DFT results

[r2SCAN meta-GGA] Zn₂Ni₃SbO₈ (01-15) (space group C2/m, no. 12): surface energy γ = 1.5 J m-2
[HSE06+D3] Sb₃AsTe₆ (space group P2₁/m, no. 11): formation energy = 0.0 eV atom⁻¹
[r2SCAN meta-GGA] Bi (space group P6/mmm, no. 191): magnetic moment = 0.0 μB per atom
[r2SCAN meta-GGA] Nd2MnGaO6 (space group P21/c), (11-3) surface (remark: 4f levels left out): ionization energy = 5.3 eV
[r2SCAN meta-GGA] Np₂Ir₃Ga (space group P6₃/mmc, no. 194): volume = 18 Å3/atom
[r2SCAN meta-GGA] hexagonal WC, dilute-limit O incorporation: ΔH_sol(O on C site) = -2.51 eV, heat of solution of oxygen on the carbon sublattice at the solubility limit = 0.64 eV, change in supercell volume on replacing one carbon atom with oxygen = -0.1 Å3
[r2SCAN meta-GGA] LaPt₂B (space group P6₂22, no. 180): bulk modulus K = 136 GPa
[G0W0 from r2SCAN] NaTlO₂ (space group R-3m, no. 166): one-shot GW band gap = 1.91 eV
[r2SCAN meta-GGA] Th₂Ru₁₂P₇ (space group P-6, no. 174): formation energy = -0.8 eV atom⁻¹
[r2SCAN meta-GGA] W7Mo (space group R-3m), (0001) surface, slab: large: *H₂O adsorption energy ΔE from r2SCAN = -0.88 eV, *NH₃ adsorption energy ΔE from r2SCAN = -1.23 eV, r2SCAN adsorption energy difference (H₂O minus NH₃) = 0.35 eV
[r2SCAN meta-GGA] Ge₂BAs (001) (space group I-42d, no. 122) (remark: may be polar): surface energy γ = 1.3 J m-2
[HSE06 hybrid DFT] Cu₂CdGeSeS₃ (space group Cm, no. 8): formation energy = -0.5 eV atom⁻¹
[r2SCAN+rVV10] K3Nb(O2)4 (space group I-42m): mass density = 3.21 g/cc, E_compound − E_competing phases = 101 meV atom⁻¹, atomization energy per atom = 4.28 eV atom⁻¹
[r2SCAN+rVV10] hexagonal VSi₂: volume = 12 Å3/atom [experimental value: volume = 12.82 Å³/atom (diffraction)]
[HSE06 hybrid DFT] cubic perovskite BaNbO3 (space group Pm-3m): maximum local moment m_max = 0.16 μB, μ_0M_s = 0.06 T
[r2SCAN+U+rVV10] rock-salt MnO (110): surface energy γ = 1.0 J m-2
[r2SCAN meta-GGA] Hg₁₆Cd₁₅MoO₁₆Se₁₆ (space group P1, no. 1): volume = 22 Å3/atom
[r2SCAN+D4] TiSeS (space group P2₁/m, no. 11): formation energy = -1.4 eV atom⁻¹
[the study of a defect (r2SCAN+rVV10, along one configuration coordinate)] SnPOF₇ (space group Pbca, no. 61), Sb_Sn: full width at half height of the defect luminescence band at room temperature = 0.84 eV, HR factor of the defect = 59.8
[r2SCAN meta-GGA] Sr₃WO₆ (space group Cc, no. 9): clamped-ion permittivity ε∞ computed with the r2SCAN functional = 3.93
[DFT (PBEsol)] MgCuAs (410) (space group Pnma, no. 62): E_vac − EF = 4.4 eV
[r2SCAN+rVV10] cubic perovskite CsCdBr₃ (space group Pm-3m, no. 221): volume = 33 Å3/atom [experimental value: volume = 30.28 Å³/atom (diffraction)]
[HSE06 hybrid DFT] zinc-blende GaAs (space group F-43m): hole Fermi surface complexity factor (HSE06) = 2.0, smallest eigenvalue of the HSE06 hole effective mass tensor = 0.38 mₑ, maximum effective mass of holes over all directions with the HSE06 hybrid functional = 0.38 mₑ, minimum same-k energy spacing between the topmost valence band and the next near the valence band maximum in HSE06 = 0.00 eV, assured HSE06 complexity factor for holes = 2.0, assured valence-band density of states effective mass at the HSE06 level = 0.60 mₑ
[RPBE] Ti₃Sn (010) (space group Cmcm, no. 63): hydrogen adsorption energy calculated with the RPBE functional = -0.90 eV
[r2SCAN+rVV10] ordered Mg₀.₅Zn₀.₅Se (space group Pmn2₁, no. 31): magnetic moment = 0.0 μB per atom
[the study of doping limits (r2SCAN+rVV10, against HSE06's band edges)] MgHgSn₂As₄ (space group I-4, no. 82): n-type pinning energy below the CBM = -0.63 eV, p-type pinning level E_pin − E_VBM = 0.31 eV
[DD-RSH-CAM with spin-orbit coupling] Ruddlesden–Popper Ba₃Sn₂O₇: theoretical bandgap = 4.8 eV
[r2SCAN meta-GGA] Cu2SiSe3 (space group Cc), neutral Cu vacancy, Cu-rich: formation energy = 0.0 eV
[r2SCAN with spin-orbit coupling, by independent particles and with the shift to HSE06's gap, at long wavelengths] Ag₂BeSnTe₄ (space group I-4, no. 82), gap: HSE06, wavelength: 589, thickness: 500: index of refraction n(λ → ∞) at the independent-particle level with spin-orbit effects = 3.18, independent-particle birefringence in the long-wavelength limit including SOC = 0.031
[r2SCAN meta-GGA] Y4PbS2 (space group Cmcm), (023) surface: E_vac − EF = 3.1 eV
[r2SCAN+rVV10] ordered Ba₀.₂Sr₀.₈O (space group C2/m, no. 12): formation energy = -3.0 eV atom⁻¹
[r2SCAN+rVV10] BaSr₂Y₂Cu₂PtO₁₀ (space group Cm, no. 8): smallest separation ΔE_min to the next band for near-edge hole states = 0.24 eV, effective hole mass mh* along the direction of smallest mass = 3.16 mₑ, largest principal effective mass of holes = 45.67 mₑ, energy separation between the VBM and the opposite-spin valence band edge = 0.04 eV, energy separation between the highest and second-highest valence bands at the VBM k-point = 0.61 eV